{"formula": "V4Nb2O9(11-20) slab", "sg": "P3c1, no. 158", "xc": "DFT (r2SCAN)", "surface energy [J/m2]": 1.59}
{"formula": "MoHgAg2S4(100) slab", "sg": "I-42m, no. 121", "xc": "DFT (r2SCAN)", "surface energy [J/m2]": 0.10}
{"formula": "BiGeNbSe6", "sg": "C2/c, no. 15", "xc": "r2SCAN+rVV10", "energy of formation [eV/atom]": -0.51}
{"formula": "iron(III) titanate", "sg": "C2, no. 5", "xc": "r2SCAN+U", "calculated least direct gap [eV]": 2.42, "measured": "Fe2TiO5 (alloy, Cmcm): smallest direct gap 2.16 eV (diffuse reflectance)"}
{"formula": "ReZrB4", "sg": "Cmmm, no. 65", "xc": "DFT (r2SCAN)", "net moment [μB/atom]": 0.00}
{"formula": "RaFe2O3(OH)2·9H2O", "sg": "P-1, no. 2", "xc": "r2SCAN+U+rVV10", "largest atomic moment [μB]": 3.70, "magnetisation [T]": 0.00, "lead of parallel spins over the best other order [meV per magnetic atom]": -237}
{"formula": "TaV2Al", "sg": "Fm-3m", "xc": "DFT (r2SCAN)", "net moment [μB/atom]": 0.00}
{"formula": "Al3Ni2Fe", "sg": "P-3m1, no. 164", "xc": "DFT (r2SCAN)", "bulk modulus [GPa]": 162}
{"formula": "K18SbP5", "sg": "P-6m2", "xc": "r2SCAN+rVV10", "calculated band gap [eV]": 0.59}
{"formula": "MnCa2O3", "sg": "R3m, no. 160", "xc": "DFT (r2SCAN)", "energy of formation [eV/atom]": -2.71}
{"formula": "PdNiBa2O5", "sg": "P-1, no. 2", "xc": "DFT (r2SCAN)", "largest atomic moment [μB]": 0.72, "magnetisation [T]": 0.00, "lead of parallel spins over the best other order [meV per magnetic atom]": -5}
{"formula": "RhFeLa2Te6", "sg": "P-1, no. 2", "xc": "r2SCAN+rVV10", "volume [Å³/atom]": 28.4}